First-principles data

PBE+U predicts that LuEu4Hg24 in I-43m, cubic has a volume of 27.0 Å³/atom. SCAN predicts that Mo12Pt2AgAl in P2/m, monoclinic (-2% biaxial strain in the (010) plane) has a density of states within about 0.4 eV of the Fermi level of 0.730 states/eV per atom, an energy relative to the unstrained cell of 20.33 meV/atom and a mean in-plane stress, positive in tension of -11.69 GPa. DFT-PBEsol predicts that LuYAl2O6 in P4/mmm, tetragonal has a mean electron mass of 0.45 m_e. PET-OMAD-S+D3(BJ) (machine-learned potential) predicts that InP (+1% biaxial strain in the (001) plane) has a volume of 24.9 Å³/atom. Experimentally, unstrained InP (F-43m) has a volume of 25.27 Å³/atom (diffraction). DFT-PBEsol gives InGaAlN3 in P3m1 (+3.6% uniaxial strain along [11-20], other dimensions held) a mean electron mass of 0.13 m_e. DFT-PBE gives ZrCuInBi in P4/nmm, tetragonal (+1% biaxial strain in the (001) plane) a lattice constant a of 4.215 Å, a lattice constant c of 9.706 Å, a density of 9.219 g/cm³, a mean distance to the nearest neighbour of 2.900 Å, a shortest distance from Bi to its first shell of neighbours of 2.787 Å and a longest distance from Bi to its first shell of neighbours of 3.045 Å. DFT-PBE predicts that AuScSTe in R3m, rhombohedral has a volume of 27.8 Å³/atom. mBJ predicts that Nowotny–Juza LiZnP (+2% biaxial strain in the (001) plane) (remark: doubtful: the result may have an error that comes from the set-up or the analysis) has a mean electron mass of 0.36 m_e. PBE+U predicts that Gd2CoSi3 in P6/mmm has a largest spin moment on one atom of 6.920 μB. r2SCAN+rVV10 gives h-BN in P63/mmc (at 1.5 GPa) a calculated smallest direct gap of 3.999 eV. When BN (hexagonal layered, P63/mmc) is measured, the smallest direct gap is 6.36 eV (film, 300 K, photocurrent excitation spectroscopy). DFT-PBE gives Pb4Sn2Ta2O13 in Imm2, orthorhombic a volume of 14.7 Å³/atom. SevenNet-0 (machine-learned potential) gives ZrNiCu in P-62m (remark: doubtful: it relaxed to a cell whose proportions differ from the given one's by over 8%) an energy of formation of -0.35 eV/atom. rev-vdW-DF2 gives ordered W0.5Mo0.5Te2 in P-6m2, hexagonal (+1.5% biaxial strain in the (0001) plane) a lattice constant a of 3.588 Å, a lattice constant c of 13.98 Å, a density of 8.419 g/cm³, a mean distance to the nearest neighbour of 2.744 Å, a shortest distance from Te to its first shell of neighbours of 2.742 Å and a longest distance from Te to its first shell of neighbours of 2.746 Å. DFT (LDA) gives CdCl2-type NiCl2 in R-3m (+2% biaxial strain in the (0001) plane) a volume of 18.5 Å³/atom. In the lab, unstrained NiCl2 (R-3m) shows a volume of 20.31 Å³/atom (diffraction). DFT (LDA) gives ZrMo2O8 in P-3m1 a volume of 15.1 Å³/atom. In experiments on ZrMo2O8 (C2/c), the volume is 13.00 Å³/atom (diffraction). DFT-PBE gives ScTi3C4 in Cmmm, orthorhombic a volume of 10.8 Å³/atom. DFT-r2SCAN predicts that AgCu6In5 in P3m1, trigonal (at 8 GPa) has a change in volume of -8.363 %. PET-MAD-S 1.6+D3(BJ) (machine-learned potential) gives CdMg3S3Se in P3m1 a shear modulus (Hill average) of 18.63 GPa, a Young's modulus (Hill average) of 50.44 GPa, an elastic constant C11 of 83.74 GPa, an elastic constant C12 of 48.61 GPa, an elastic constant C13 of 40.04 GPa and an elastic constant C33 of 92.51 GPa. DFT (LDA) predicts that Cs2ZnS2 in Ibam, orthorhombic has a lattice constant a of 6.993 Å, a lattice constant b of 13.52 Å, a lattice constant c of 6.221 Å, a density of 4.465 g/cm³, a mean distance to the nearest neighbour of 2.761 Å and a shortest distance from Cs to its first shell of neighbours of 3.387 Å. DFT (LDA) predicts that BaSrTiSnO6 in F-43m, cubic (-4.5% biaxial strain in the (001) plane) has a density of 6.851 g/cm³, a mean distance to the nearest neighbour of 2.057 Å, a shortest distance from Ba to its first shell of neighbours of 2.684 Å, a longest distance from Ba to its first shell of neighbours of 2.795 Å and a strain normal to the (001) plane of 3.251 %. BLYP gives ordered Cd0.5Zn0.5O in P3m1, trigonal (remark: without LO-TO splitting) a top optical phonon of 490 cm-1. DFT-PBEsol predicts that an isolated sheet of GeSe (+1% uniaxial strain in its plane, at right angles to a shortest lattice vector) has an energy relative to the unstrained cell of 0.172 meV/atom and a uniaxial stress, positive in tension of 0.239 N/m. DFT-PBE gives SnGe3SeTe3 in Cm, monoclinic (remark: doubtful: the gap is so narrow that the bands may be inverted) a hole mass (harmonic mean over directions) of 0.273 m_e. DFT-PBE gives LaNiGa2 in Cmmm, orthorhombic (+2.4% uniaxial strain along [010]) a lattice constant a of 4.248 Å, a lattice constant b of 18.15 Å, a lattice constant c of 4.215 Å, a density of 6.887 g/cm³, a mean distance to the nearest neighbour of 2.670 Å and a shortest distance from Ga to its first shell of neighbours of 2.478 Å.